Calculated properties

DFT-PBE predicts that a (010) slab of InGaAlAs3 (about 10 Å thick ({100} on the underlying tetragonal axes), with Sb for the outermost As) has an ionization potential (IP) of 4.35 eV.
AM05 predicts that a neutral native germanium interstitial in Si5GeN8 (Pm) (28-atom cell, from the pure elements) (remark: doubtful: it includes the strain energy of another functional's geometry) has an E_f of 5.16 eV.
DFT-PBE gives Nb substituting for Ta in TaTi3Si4 (Pmmm) (1 in 4) a cell length a of 3.602 angstrom, a lattice constant b of 4.399 angstrom, a unit-cell parameter c of 7.566 angstrom, a mean dopant-site bond length (CN = 12) of 2.796 angstrom and a relative variation of the volume per atom of 0.002 %.
r2SCAN+rVV10 predicts that a neutral phosphorus vacancy defect in Ga3PSb2 (P3m1) (24-atom cell) has an electronic DOS in a window of about ±0.4 eV centered on the Fermi energy of 0.251 states/eV per atom.
DFT (LDA) predicts that the (110) surface of InZrCN (P4/mmm) (7.0 Å film) has an electronic DOS in a window of about ±0.2 eV centered on the Fermi energy of 0.290 states/eV per atom.
DFT-PBE gives the (100) facet of IrO2 (P42/mnm) (6.8 Å film) a work function Φ of 6.23 eV.
PBE+D3(BJ) predicts that an ultrathin sheet of HfSSe (P63mc) (1 layer) has a theoretical Eg of 0.90 eV.
PBE0@PBE predicts that the (100) facet of GeSiN2O (P21) (14.5 Å film) has a theoretical smallest direct gap of 5.243 eV.
PBE+D3(BJ) gives Ge5SiN8 (Pm) a theoretical largest energy gap near the Fermi level of 2.529 eV and a theoretical energy of the lowest unoccupied state relative to the highest occupied state of 2.529 eV.
DFT (LDA) predicts that antimony at the magnesium position (next to 3 S and 1 Se) in Mg2SSe (R3m) (1 in 14) has a total spin magnetic moment of the cell of 1 μ_B and a maximum local spin moment of 0.245 μ_B.
DFT (LDA) predicts that the (11-20) surface of wurtzite MgO (P63mc) (9.9 Å film) has a conduction band minimum below the vacuum level of 2.89 eV. Measurements on MgO (rocksalt, Fm-3m) find an electron affinity of 0.85 eV (300 K).
PET-OMAD-S+D3(BJ) (machine-learned potential) predicts that W2MoS3Se3 (Cm) (remark: without LO-TO splitting) has a highest Γ-point phonon frequency of 430 cm-1.
r2SCAN+rVV10 predicts that LaIrSi3 (I4mm) has a theoretical Eg of 0.00 eV. When it is measured, the band gap is 0 eV (a metal, no gap).
DFT (LDA) gives yttrium at the zirconium position in C15 ZrZn2 (1 in 8) (remark: doubtful: it includes the strain energy of another functional's geometry) a substitution energy of 0.21 eV.
DFT-PBE predicts that a neutral N interstitial in Zr4CN3 (Pmmm) (32-atom cell, from the pure elements) has an E_f of 2.65 eV.
DFT-PBE gives the (0001) facet of Hf3Sb (P63/mmc) (7.7 Å film) a mean nearest-neighbour distance of 3.058 angstrom, a geometric slab thickness excluding atomic radii of 5.553 angstrom and a min. internuclear distance of 3.039 angstrom.
MACE-MPA-0 (machine-learned potential) predicts that SnGeSi2O8 (Cmm2) has a bulk modulus of 229 GPa.
DFT (LDA) predicts that the (001) facet of pseudobrookite-type MgTi2O5 (15.2 Å film) has a conduction band minimum below the vacuum level of 4.41 eV.
MACE-MPA-0 (machine-learned potential) gives the (010) facet of Cd2SiO4 (Pbam) (9.7 Å film) a surface energy per unit area of 1.11 J/m^2.
r2SCAN+D3(BJ) predicts that arsenic at the tellurium position (site 4 of 6) in BiSb3Te6 (Cm) (1 in 18) has a theoretical largest energy gap near the Fermi level of 0.314 eV and a theoretical energy of the lowest unoccupied state relative to the highest occupied state of 0.000 eV. Experimentally, undoped BiSb3Te6 (alloy, R-3m) has a band gap of 0.17 eV (FTIR absorption edge).
DFT-PBE gives SnSi4C3Ge2 (R3m) an electronic DOS in a window of about ±0.4 eV centered on the Fermi energy of 0.130 states/eV per atom.
rev-vdW-DF2 predicts that an ultrathin sheet of Sn3PtSe8 (C2/m) (1 layer) has an E_f of -0.29 eV/atom.
DFT-PBEsol gives InAlN2 (Pna21) an average volume per atom of 12.7 Å³ per atom.
DFT-PBE gives NaCu4Sb2 (R-3m) an E_f of -0.09 eV/atom.
DFT-PBE gives Cs3Rb3O2Br2 (Fmmm) (remark: doubtful: the gap is so narrow that the bands may be inverted) a hole eff. mass (directional harmonic avg.) of 0.814 m_e.
PBE+D4 predicts that a sheet of Bi2Sb2Se3STe2 (Pm) (1 layer) (remark: doubtful) has a conduction band minimum below the vacuum level of 4.60 eV.
PBE+D3(BJ) predicts that ZrNCl (R-3m) has a hole eff. mass (directional harmonic avg.) of 0.914 m_e.
DFT-PBEsol gives titanium at the hafnium position in HfNbC2 (P4/mmm) (1 in 8) an electronic DOS in a window of about ±0.4 eV centered on the Fermi energy of 0.281 states/eV per atom.
AM05 gives the (001) facet of Al4GeO8 (C2/m) (15.2 Å film) a conduction band minimum below the vacuum level of 4.87 eV.
RPBE predicts that In2Ga2AsP3 (R3m) has a theoretical energy of the lowest unoccupied state relative to the highest occupied state of 0.000 eV.
DFT-PBEsol predicts that In substituting for Au (6-fold site) in Cs4Au7Sn2 (R-3m) (1 in 14) has a cell length a of 6.907 angstrom, a unit-cell parameter c of 29.35 angstrom, a mean dopant-site bond length (CN = 6) of 2.814 angstrom and a relative variation of the volume per atom of 1.737 %.
HSE06@PBE gives B4P2AsSb (Pmm2) a theoretical Eg of 1.29 eV.